{"formula": "tetragonal Ta5Ge3", "sg": "I4/mcm, tetragonal", "xc": "B3LYP", "formation energy from the elements [eV/atom]": -0.32}
{"formula": "Ti2AlN", "sg": "P63/mmc", "xc": "RPBE", "formation energy from the elements [eV/atom]": -1.07}
{"formula": "cubic BZO", "sg": "Pm-3m, cubic", "xc": "r²SCAN", "formation energy from the elements [eV/atom]": -3.60, "measured": "formation enthalpy -1780 kJ/mol (cubic perovskite, powder, 298.15 K, emf third-law analysis combined with binary oxide data)"}
{"formula": "sigma-phase Ta2Al", "case": "r2SCAN-optimized structure", "xc": "RPA", "formation energy from the elements [eV/atom]": -0.25, "measured": "formation enthalpy -34.2 kJ/mol (298 K, Knudsen effusion mass spectrometry)"}
{"formula": "zircon-type ytterbium vanadate", "xc": "MS2", "formation energy from the elements [eV/atom]": -2.91}
{"formula": "magnetoplumbite-type strontium ferrite", "xc": "r2SCANh", "formation energy from the elements [eV/atom]": -1.92}
{"formula": "Cs2MgGe3Se8", "sg": "P212121", "xc": "r2SCAN+D4", "formation energy from the elements [eV/atom]": -0.84}
{"formula": "TlTaS3", "sg": "Pnma", "xc": "r2SCANh", "formation energy from the elements [eV/atom]": -0.98}
{"formula": "alpha-NaVO3", "sg": "C2/c", "xc": "BEEF-vdW", "formation energy from the elements [eV/atom]": -2.37, "measured": "formation enthalpy -1145 kJ/mol (monoclinic, 298 K)"}
{"formula": "cubic Y2O3", "sg": "Ia-3", "xc": "r2SCAN+rVV10", "formation energy from the elements [eV/atom]": -3.92, "measured": "formation enthalpy -1905.3 kJ/mol (298 K)"}
{"formula": "TlBiS2", "sg": "R-3m", "xc": "r²SCAN", "formation energy from the elements [eV/atom]": -0.50}
{"formula": "TmIn3", "sg": "Pm-3m", "xc": "PBE+D3", "formation energy from the elements [eV/atom]": -0.41}